{"compound": "MgAl2B6", "space_group": "No. 191", "method": "r2SCAN", "DOS within ~0.2 eV of E_F [states/eV per atom]": 0.084}
{"compound": "HfZrTiPtS8", "space_group": "P2/m", "method": "r2SCAN+rVV10", "Pt-site bond length averaged over the 6 nearest neighbours [Å]": 2.421}
{"compound": "Re3Ir", "space_group": "No. 221", "system": "ε_biax = +1% in the (001) plane", "method": "HSE12", "DOS within ~0.2 eV of E_F [states/eV per atom]": 0.446, "average Fermi velocity [10⁵ m/s]": 8.874}
{"compound": "MnAu3Mg", "space_group": "P21/m", "method": "PBEsol", "cell volume per atom [Å³ per atom]": 16.4}
{"compound": "LiAgCrO4", "space_group": "No. 82", "system": "+2.4% [001] uniaxial strain", "method": "evGW@r2SCAN", "strong-absorption edge at α = 10 × 10⁴ cm⁻¹ [eV]": 5.687, "power reflection coefficient at 589 nm [%]": 9.546, "refractive index at 589 nm": 1.894, "extinction coefficient at 589 nm": 0.000, "refractive index at 193 nm": 1.874, "extinction coefficient at 193 nm": 1.492}
{"compound": "Cu3TeS3F", "space_group": "R3m", "method": "PBEsol+D3", "formation energy from the elements [eV per atom]": -0.44}
{"compound": "Ag4TeSe2", "space_group": "No. 1", "system": "-1% [100] uniaxial strain", "method": "PBEsol", "DOS within ~0.4 eV of E_F [states/eV per atom]": 0.182, "total energy per atom referenced to zero strain [meV per atom]": 0.108, "longitudinal stress in uniaxial tension (+) or compression (−) [GPa]": -0.147}
{"compound": "Mn5Pt", "space_group": "No. 65", "method": "r2SCAN", "DOS within ~0.4 eV of E_F [states/eV per atom]": 0.796, "largest local spin magnetic moment μ_spin [Bohr magnetons]": 3.272}
{"compound": "AlYAu2", "space_group": "No. 225", "method": "r2SCAN", "cell volume per atom [Å³ per atom]": 19.6}
{"compound": "Na2PtC6N6", "space_group": "No. 162", "method": "PBEsol", "remark": "doubtful", "hole effective mass (harmonic mean over directions) [m_e]": 3.427}
{"compound": "LaAlB2O6", "space_group": "No. 148", "method": "MACE-MPA-0 (machine-learned potential)", "remark": "without LO-TO splitting", "highest Γ-point phonon frequency [cm^-1]": 1201}
{"compound": "Na2MgGeS4", "space_group": "No. 121", "method": "PBEsol", "elastic constant C13 [GPa]": 14.41, "elastic constant C33 [GPa]": 112.2, "elastic constant C44 [GPa]": 9.60, "Poisson's ratio from the Hill-averaged bulk and shear moduli": 0.311, "aggregate compressional wave velocity V_P [km/s]": 4.414, "transverse wave speed c_T in a polycrystalline solid [km/s]": 2.312}
{"compound": "C", "space_group": "C2/m", "system": "+1% uniaxial strain along [100], other dimensions held", "method": "PBEsol", "m_e* [m_e]": 0.45, "measured": "unstrained C (diamond, Fd-3m): electron mass 0.386 m_e (single crystal, conductivity, time-resolved cyclotron resonance)"}
{"compound": "L12 Pt3Al", "method": "vdW-DF3-opt2", "cell volume per atom [Å³ per atom]": 14.8}
{"compound": "Ru6Ga5P", "space_group": "No. 71", "method": "PET-OMat-S (machine-learned potential)", "bulk modulus [GPa]": 202}
{"compound": "α-tungstic oxide", "space_group": "No. 130", "system": "+2.4% [100] uniaxial strain", "method": "SevenNet-l3i5 (machine-learned potential)", "cell volume per atom [Å³ per atom]": 14.5, "measured": "unstrained WO3 (P4/ncc): volume 13.74 Å³/atom (diffraction)"}
{"compound": "Ru4FeGa5", "space_group": "No. 123", "method": "PBEsol", "DOS within ~0.2 eV of E_F [states/eV per atom]": 0.912, "largest local spin magnetic moment μ_spin [Bohr magnetons]": 1.224}
{"compound": "Te2AsPCl2", "space_group": "No. 8", "method": "rVV10", "formation energy from the elements [eV per atom]": -0.35}
{"compound": "wurtzite-derived beryllium silicon nitride", "method": "PET-OMAD-S (machine-learned potential)", "total-energy difference E − E_Pca21 [meV per atom]": -108.2}
{"compound": "CdGa2PbAs4", "space_group": "I-42m", "method": "TPSSh", "calculated band gap E_g [eV]": 0.00}
{"compound": "Y2AsSb", "space_group": "P3m1", "method": "MACE-MPA-0 (machine-learned potential)", "remark": "without LO-TO splitting", "highest Γ-point phonon frequency [cm^-1]": 201}
{"compound": "PdTe5", "space_group": "No. 12", "system": "ε_biax = +1% in the (001) plane", "method": "r2SCAN", "lattice parameter a [Å]": 8.051, "lattice constant b [Å]": 4.146, "lattice constant c [Å]": 10.88, "density ρ [g/cc]": 6.816, "average nearest-neighbor distance ⟨d_NN⟩ [Å]": 2.812, "minimum distance from Te to its nearest neighbors [Å]": 2.695}
{"compound": "LaLuV2O8", "space_group": "No. 119", "system": "ε_biax = -1.6% in the (100) plane", "method": "HSE06", "calculated min. direct gap [eV]": 4.558}
{"compound": "ordered Ti0.5Zr0.5Al2", "space_group": "No. 216", "method": "PBEsol+DMFT", "maximum long-time d-shell magnetic moment in the paramagnetic phase [Bohr magnetons]": 0.153, "max. d-shell μ_inst [Bohr magnetons]": 1.631, "m*/m_band": 1.113}